Y2Sc2In3N7 in R3m, neutral In vacancy (site 1 of 3), 42-atom cell; DD-RSH-CAM (remark: doubtful: the moment doesn't fit the electron count, so bands are partly filled on this k-mesh); calculated widest gap near the Fermi level 1.647 eV; calculated gap between filled and empty levels 0.000 eV; net spin moment of the cell 2.5 μB; largest spin moment on one atom 0.544 μB
Cs2GeSe3 in C2/m, substitutional I on the Se site (site 1 of 3), 1 out of 18; PBEsol; calculated widest gap near the Fermi level 1.058 eV; calculated gap between filled and empty levels 0.062 eV
AlIn6PSb6 in P1, substitutional Cd on the In site (site 3 of 3), 1 out of 12; HSE06 (remark: doubtful: the cell isn't fully relaxed); calculated widest gap near the Fermi level 0.591 eV; calculated gap between filled and empty levels 0.000 eV
Sb2Se2Te in R-3m, substitutional Li on the Sb site, 1 out of 26; RS-DDH (remark: doubtful: the k-mesh, or the interpolation on it, may be too coarse); calculated widest gap near the Fermi level 0.542 eV
WBa2O5 in Pnma, substitutional Au on the W site, 1 out of 4; HSE06; calculated widest gap near the Fermi level 2.439 eV; calculated gap between filled and empty levels 0.020 eV; net spin moment of the cell 1 μB; largest spin moment on one atom 0.409 μB [expt.: undoped WBa2O5 (Pnma): band gap = 3.9 eV (powder, UV-vis diffuse reflectance)]
Zr2BiNaO6 in C2/m, neutral Zr monovacancy, 30-atom supercell; HISS; calculated widest gap near the Fermi level 3.050 eV; calculated gap between filled and empty levels 3.050 eV
NaGaGeO4 in I-4, S substituting for O, 1 in 20; PBEsol+D3; calculated widest gap near the Fermi level 2.681 eV; calculated gap between filled and empty levels 2.681 eV
tetradymite-type Bi2Te2Se; HSE06; calculated widest gap near the Fermi level 0.763 eV; calculated gap between filled and empty levels 0.763 eV [expt.: band gap = 0.3 eV]
BiMnNa in P4/nmm; HSE06; calculated widest gap near the Fermi level 1.135 eV; calculated gap between filled and empty levels 1.135 eV; largest spin moment on one atom 4.430 μB [expt.: ordered moment = 4.58 μB (PbFCl type, for Mn, extrapolated to 0 K)]
Li2AgTlCl6 in R3, In substituting for Tl, 1 in 4; HISS+SOC (remark: doubtful); calculated widest gap near the Fermi level 3.383 eV
gamma-indium monoselenide in R3m, substitutional Nb on the Se site (site 1 of 2), 1 out of 14; HSE06+D3(BJ) (remark: doubtful); calculated widest gap near the Fermi level 0.766 eV; calculated gap between filled and empty levels 0.766 eV [expt.: undoped InSe (γ, R3m): band gap = 1.25 eV (single crystal, 298 K, PL peak energy, exfoliated multilayer flake about 20 nm thick, photoluminescence)]
SrO2 in Cmcm, Ce substituting for Sr, 1 in 12; HSE06 (remark: doubtful); calculated widest gap near the Fermi level 2.608 eV
Hg3Cs2Se4 in C2/m, neutral antisite Se on the Hg sublattice (next to 2 Se), 36-atom supercell; evGW0@PBEsol; calculated widest gap near the Fermi level 1.903 eV; calculated gap between filled and empty levels 1.903 eV [expt.: undoped Hg3Cs2Se4 (Ibam): band gap = 2.6 eV]
PaCs2F7 in C2/c, neutral interstitial Li, 40-atom supercell; PBEsol0; calculated widest gap near the Fermi level 5.779 eV; calculated gap between filled and empty levels 0.800 eV; net spin moment of the cell 1 μB; largest spin moment on one atom 0.483 μB
Si13C in Imm2; HSE06; calculated widest gap near the Fermi level 0.469 eV; calculated gap between filled and empty levels 0.469 eV
lithium zinc germanate in Pmn2_1; DD-r2SCANH; calculated widest gap near the Fermi level 6.820 eV; calculated gap between filled and empty levels 6.820 eV
Ta2Cr2O11 in R-3m; HSE06; calculated widest gap near the Fermi level 3.178 eV; calculated gap between filled and empty levels 3.178 eV
ordered Sc0.5In0.5N in C2/c, neutral antisite Sc on the In sublattice, 32-atom supercell; HSE06; calculated widest gap near the Fermi level 2.643 eV; calculated gap between filled and empty levels 2.643 eV
Cd2OsC6N6 in P-31m, substitutional O on the N site, 1 out of 18; HSE06; calculated widest gap near the Fermi level 3.611 eV; calculated gap between filled and empty levels 0.000 eV
NiC2N2S2 in C2/m, neutral C interstitial, 42-atom supercell; DD-r2SCANH; calculated widest gap near the Fermi level 1.806 eV; calculated gap between filled and empty levels 1.806 eV; net spin moment of the cell 10 μB; largest spin moment on one atom 1.575 μB [expt.: undoped NiC2N2S2 (C2/m): band gap = 2.5 eV (powder, diffuse reflectance)]
InMgF5 in C2/c, neutral F monovacancy (site 1 of 3), 28-atom supercell; PBEsol; calculated widest gap near the Fermi level 3.043 eV; calculated gap between filled and empty levels 0.000 eV
TaInMn2O6 in R3; GW (G0W0@r2SCAN); calculated widest gap near the Fermi level 3.438 eV; calculated gap between filled and empty levels 3.438 eV
Ca6S5 in C2/m, N substituting for S (site 3 of 3), 1 in 15; LDA; calculated widest gap near the Fermi level 1.064 eV; calculated gap between filled and empty levels 0.000 eV
barium disilicide in Pnma, substitutional Pd on the Si site (site 3 of 3), 1 out of 16; r2SCAN; calculated widest gap near the Fermi level 0.498 eV; calculated gap between filled and empty levels 0.103 eV [expt.: undoped BaSi2 (orthorhombic, BaSi2 type, Pnma): band gap = 1.3 eV (300 K, indirect; one of two listed values)]